DFT results

- MgCu2PbTe4 (space group I-42m): PET-OMat-S (machine-learned potential) bulk modulus 41 GPa
- Al5RuTi (space group P4/mmm): PBEsol lowest optical phonon at the zone centre (negative if imaginary) 172.4 cm⁻¹, resistivity from phonons at 300 K (in the basal plane) 16.31 μΩ cm, resistivity from phonons at 300 K (along c) 15.46 μΩ cm, electron-phonon coupling constant λ 0.304, electrons' mean free path at 300 K 8.490 nm
- HgZn5S4Se2 (space group P3m1): HSE12+SOC computed smallest direct gap 2.199 eV
- C5Si4Ti (space group I-4): GFN1-xTB (tight binding) volume 11.3 Å³ per atom
- tetragonal LaC2 (space group I4/mmm): PBEsol volume 16.5 Å³ per atom [measured: volume 16.95 Å³/atom (diffraction)]
- Cd2SeTe (space group P4/nmm): HSE06 density of states within about 0.2 eV of the Fermi level 0.131 states/eV per atom
- chromium(II) pyrophosphate (Cr2P2O7) (space group C2/m): HSE06 (remark: not the ground state) net moment 0.73 μB per atom
- Cu2Sn (space group P-3m1): PBEsol+D3 volume 14.8 Å³ per atom